{"compound": "Ba2OTe", "space_group": "P4/nmm", "expt.": "volume = 31.49 Å³/atom (200 K, diffraction)", "method": "HSEsol", "V/N [Å³/atom]": 31}
{"compound": "Cs2KSrF5", "space_group": "I4mm", "method": "r²SCAN", "V/N [Å³/atom]": 27}
{"compound": "SrAuSn3", "space_group": "I4mm", "method": "r²SCAN", "density ρ [g/cm³]": 7.66, "energy relative to the most stable decomposition products [meV per atom]": 46, "cohesive energy Ec [eV atom⁻¹]": 3.44, "total density of states (TDOS) at EF [per eV per atom]": 0.27}
{"compound": "CuVF6", "space_group": "P21/c", "method": "r2SCAN+U", "enthalpy of formation [eV atom⁻¹]": -2.5}
{"compound": "TlTaWO6", "space_group": "Ima2", "method": "HSE", "calculated Eg (direct) [eV]": 4.79, "density ρ [g/cm³]": 7.82, "energy relative to the most stable decomposition products [meV per atom]": -34}
{"compound": "AgCrF7", "space_group": "Imma", "method": "r2SCAN+U", "V/N [Å³/atom]": 15}
{"compound": "NbBO4", "space_group": "I41/amd", "method": "r2SCAN+U", "shear modulus [GPa]": 158, "modulus of elasticity in tension [GPa]": 399}
{"compound": "HgAu2S2", "space_group": "Cmce", "method": "r2SCAN+rVV10", "V/N [Å³/atom]": 24}